Crystal  Symmetry  System  Method  Result  lab value
TaWSe$_{2}$Te$_{2}$  P3m1  -  r2SCAN+D3(BJ)  lattice constant a 3.490 Å; lattice constant c 13.55 Å; density 9.039 g/cm³; mean distance to the nearest neighbour 2.630 Å  -
Si$_{2}$CGe  P3m1  -  DFT (PBEsol)  lattice constant a 3.435 Å; lattice constant c 11.77 Å; density 3.888 g/cm³; mean distance to the nearest neighbour 2.055 Å; shortest distance from Si to its first shell of neighbours 1.896 Å; longest distance from Si to its first shell of neighbours 2.339 Å  -
MoWO$_{6}$  P4mm  -0.8% biaxial strain in the (001) plane  DFT (PBE)  lattice constant a 5.288 Å; lattice constant c 4.113 Å; density 5.426 g/cm³; mean distance to the nearest neighbour 1.814 Å; shortest distance from W to its first shell of neighbours 1.755 Å; longest distance from W to its first shell of neighbours 1.904 Å  -
Cr$_{3}$SiO$_{8}$  Pmmm  +1.6% uniaxial strain along [001]  DFT (PBE)  lattice constant a 2.837 Å; lattice constant b 6.239 Å; lattice constant c 6.365 Å; density 4.600 g/cm³; mean distance to the nearest neighbour 1.868 Å; shortest distance from O to its first shell of neighbours 1.836 Å  -
Sc$_{4}$SeTe$_{5}$  Cm  at 4 GPa  r2SCAN+D3(BJ)  lattice constant a 14.33 Å; lattice constant b 3.791 Å; lattice constant c 9.511 Å; density 5.796 g/cm³; mean distance to the nearest neighbour 2.757 Å; mean distance from the Sc site to its 5 nearest neighbours 2.837 Å  -
CdHgSeTe  Pmm2  -  r2SCAN meta-GGA  lattice constant a 4.515 Å; lattice constant b 4.518 Å; lattice constant c 6.330 Å; density 6.682 g/cm³; mean distance to the nearest neighbour 2.724 Å; shortest distance from Cd to its first shell of neighbours 2.682 Å  -
niobium(IV) oxide  I4$_{1}$/amd  -1.5% biaxial strain in the (110) plane  r2SCAN meta-GGA  lattice constant a 4.008 Å; lattice constant c 8.668 Å; density 5.960 g/cm³; mean distance to the nearest neighbour 2.004 Å; shortest distance from Nb to its first shell of neighbours 2.004 Å; longest distance from Nb to its first shell of neighbours 2.135 Å  unstrained NbO2 (I41/a): density 5980 kg/m³
Li$_{4}$Cr$_{3}$ZnO$_{8}$  R-3m  -  PBE+U  lattice constant a 5.937 Å; lattice constant c 14.47 Å  -
Y$_{2}$HfSiO$_{7}$  Cm  -0.5% uniaxial strain along [001]  DFT-LDA  lattice constant a 6.746 Å; lattice constant b 9.090 Å; lattice constant c 5.097 Å; density 5.366 g/cm³; mean distance to the nearest neighbour 1.839 Å; shortest distance from Si to its first shell of neighbours 1.629 Å  -
Si$_{5}$C$_{3}$Ge$_{2}$  I-4m2  +1.6% biaxial strain in the (001) plane  DFT (PBEsol)  lattice constant a 3.366 Å; lattice constant c 24.70 Å; density 3.818 g/cm³; mean distance to the nearest neighbour 2.028 Å; shortest distance from Ge to its first shell of neighbours 2.311 Å; longest distance from Ge to its first shell of neighbours 2.315 Å  -
Pb5S2Se3  C2/m  -  DFT (PBEsol)  lattice constant a 14.12 Å; lattice constant b 4.260 Å; lattice constant c 10.43 Å; density 8.131 g/cm³; mean distance to the nearest neighbour 2.984 Å; β of the conventional cell 119.5 °  -
MgZn$_{3}$S$_{2}$Se$_{2}$  P3m1  at 4 GPa  DFT (PBEsol)  lattice constant a 3.866 Å; lattice constant c 12.66 Å; density 4.484 g/cm³; mean distance to the nearest neighbour 2.327 Å; shortest distance from Mg to its first shell of neighbours 2.373 Å; longest distance from Mg to its first shell of neighbours 2.520 Å  -
TaRuS4  P21/c  at 5 GPa  DFT (PBE)  lattice constant a 5.904 Å; lattice constant b 5.746 Å; lattice constant c 5.800 Å; density 6.925 g/cm³; mean distance to the nearest neighbour 2.360 Å  -
GeSi$_{2}$P$_{4}$  P2$_{1}$/m  +1.2% biaxial strain in the (100) plane  DFT (PBEsol)  lattice constant a 9.575 Å; lattice constant b 3.760 Å; lattice constant c 9.944 Å; density 2.705 g/cm³; mean distance to the nearest neighbour 2.268 Å; shortest distance from P to its first shell of neighbours 2.230 Å  -
post-perovskite calcium iridate  -  -0.5% biaxial strain in the (001) plane  DFT (PBE)  lattice constant a 3.193 Å; lattice constant b 9.803 Å; lattice constant c 7.377 Å; density 8.062 g/cm³; mean distance to the nearest neighbour 2.084 Å; shortest distance from Ca to its first shell of neighbours 2.321 Å  CaIrO3 (Cmcm): a = 3.135, b = 9.877, c = 7.296 Å (100 K, diffraction, on the paper's own axes)
Ge$_{2}$SiN$_{4}$  P2$_{1}$/m  +3% biaxial strain in the (001) plane  DFT-LDA  lattice constant a 8.069 Å; lattice constant b 3.095 Å; lattice constant c 7.784 Å; density 4.566 g/cm³; mean distance to the nearest neighbour 1.784 Å; shortest distance from N to its first shell of neighbours 1.725 Å  -
HgGaSn$_{2}$O$_{6}$  R3  -  DFT (PBEsol)  lattice constant a 5.517 Å; lattice constant c 14.12 Å; density 8.079 g/cm³; mean distance to the nearest neighbour 2.075 Å; shortest distance from O to its first shell of neighbours 1.994 Å; longest distance from O to its first shell of neighbours 2.256 Å  -
Ba$_{2}$TiSnO$_{6}$  Pmm2  -  DFT (PBE)  lattice constant a 4.110 Å; lattice constant b 8.165 Å; lattice constant c 4.195 Å; density 6.336 g/cm³; mean distance to the nearest neighbour 2.155 Å; shortest distance from Ba to its first shell of neighbours 2.845 Å  -
Zr2HfTiO8  Immm  -  DFT (PBEsol)  lattice constant a 6.319 Å; lattice constant b 6.751 Å; lattice constant c 6.771 Å; density 6.171 g/cm³; mean distance to the nearest neighbour 2.012 Å; shortest distance from Zr to its first shell of neighbours 2.070 Å  -
K$_{5}$AuO$_{2}$I$_{2}$  Pbam  at 1 GPa  DFT (PBEsol)  lattice constant a 7.030 Å; lattice constant b 13.75 Å; lattice constant c 5.385 Å; density 4.329 g/cm³; mean distance to the nearest neighbour 2.618 Å; shortest distance from O to its first shell of neighbours 2.015 Å  K5AuO2I2 (Pbam): a = 7.204, b = 14.027, c = 5.511 Å (diffraction, on the paper's own axes)
scandium orthoniobate  P-4m2  at 4 GPa  DFT (PBE)  lattice constant a 3.496 Å; lattice constant c 5.194 Å; density 5.279 g/cm³; mean distance to the nearest neighbour 2.009 Å; shortest distance from O to its first shell of neighbours 1.973 Å; longest distance from O to its first shell of neighbours 2.046 Å  -
HfO2  P42/nmc  -0.5% biaxial strain in the (001) plane  DFT (PBEsol)  lattice constant a 3.534 Å; lattice constant c 5.143 Å; density 10.88 g/cm³; mean distance to the nearest neighbour 2.052 Å; shortest distance from O to its first shell of neighbours 2.052 Å; longest distance from O to its first shell of neighbours 2.052 Å  unstrained HfO2 (phase not stated): density 10.108 g/cm³ (X-ray diffraction)
PbSnSSe  Amm2  -  rev-vdW-DF2  lattice constant a 4.288 Å; lattice constant b 4.210 Å; lattice constant c 11.73 Å; density 6.853 g/cm³; mean distance to the nearest neighbour 2.725 Å  -
RuRhAl$_{2}$  P2/m  -  r2SCAN meta-GGA  lattice constant a 5.156 Å; lattice constant b 4.214 Å; lattice constant c 7.289 Å; density 8.114 g/cm³; mean distance to the nearest neighbour 2.555 Å; β of the conventional cell 90.08 °  -